Calculated properties

Task: estimate the DFT-PBEsol result for the strontium aluminum oxide SrAl4O7 [C2/c] (+2% uniaxial deformation along [010], cell otherwise fixed).
Answer: static dielectric constant 8.5

Q: What does DFT-HSE06 give for MgZn2CdTe2Se2 [Pm]?
A: The ρ_calc is 4.971 g/cm³, the mean distance to the closest neighbouring atom is 2.578 Å, the lattice constant a is 7.498 Å, the cell length b is 4.303 Å, the c-axis length is 7.501 Å and the lattice parameter β (conventional cell) is 110.0 degrees.

Task: estimate the PBEsol+SOC result for intermetallic PdAg3 [Pm-3m] (remark: doubtful).
Answer: density of electronic states g(E) within roughly 0.2 eV on either side of the Fermi level 0.281 states/eV per atom

When TiB2 (P6/mmm) is measured, the volume is 8.55 Å³/atom (diffraction).
Q: What does DFT-r2SCAN give for AlB2-type TiB2?
A: The atomic volume is 8.5 Å3/atom.

Q: What does DFT-HSE06 give for ScNi2Si2 [I4/mmm]?
A: The calculated E_gap is 0.00 eV.

Task: estimate the DFT-PBEsol result for the titanium molybdenum tungsten carbide Ti2Mo3WC3 [P3m1].
Answer: atomic volume 12.3 Å3/atom

Task: estimate the revTPSS result for ScNa2SbS4 [P2/m].
Answer: calculated lowest direct band-gap energy E_dir 1.634 eV

Q: What does r²SCAN+D3(BJ)-ATM give for MgRbAs3O6 [R3] (remark: without LO-TO splitting)?
A: The maximum zone-center phonon frequency (no LO-TO splitting) is 871 cm^-1.

Task: estimate the r²SCAN+D3(BJ)+SOC result for the cesium potassium silver antimonide CsKAgSb [P21/m] (biaxially strained by -2.4% in the (001) plane).
Answer: atomic volume 36.2 Å3/atom

Task: estimate the DFT-r2SCAN result for Y2MgGeN4 [I-42m].
Answer: static dielectric constant 11.6

Q: What does PET-OMat-S (machine-learned potential) give for intermetallic Mg2NiPd3Al2 [I4mm]?
A: The transverse acoustic velocity v_T in polycrystalline form is 2.321 km s⁻¹ and the θ_D from elastic constants is 316.0 K.

Q: What does DFT (LDA) give for intermetallic InPdAu6 [I4/mmm] (remark: doubtful: it includes the strain energy of another functional's geometry)?
A: The heat of formation is -0.13 eV atom⁻¹.

Task: estimate the r²SCAN+D3(BJ)-ATM+SOC result for the calcium rhodium nitride CaRhN [P4/mmm].
Answer: density of electronic states g(E) within roughly 0.2 eV on either side of the Fermi level 0.411 states/eV per atom, mean carrier speed at the Fermi energy 6.852 10⁵ m/s, directionally averaged bare plasma frequency 5.857 eV, in-plane Drude plasma frequency 2.436 eV, intraband plasma energy for polarisation parallel to the c axis 9.542 eV and ρ × λ (directional average) 10.88 10⁻¹⁶ Ω m²

Task: estimate the PET-OMAD-S (machine-learned potential) result for intermetallic Sc6Zn2HgAl3 [Cmmm].
Answer: transverse acoustic velocity v_T in polycrystalline form 2.821 km s⁻¹ and θ_D from elastic constants 350.9 K

Task: estimate the MACE-MPA-0 (machine-learned potential) result for LaPtBN [P4/nmm].
Answer: elastic stiffness c44 57.27 GPa, Poisson's ratio (Voigt–Reuss–Hill average) 0.301, polycrystalline longitudinal elastic wave velocity v_l 4.728 km s⁻¹, transverse acoustic velocity v_T in polycrystalline form 2.520 km s⁻¹ and θ_D from elastic constants 342.3 K

Q: What does MACE-MPA-0 (machine-learned potential) give for MoHfCN [P-6]?
A: The lowest optical phonon frequency at Γ (imaginary shown as negative) is 40.07 cm^-1.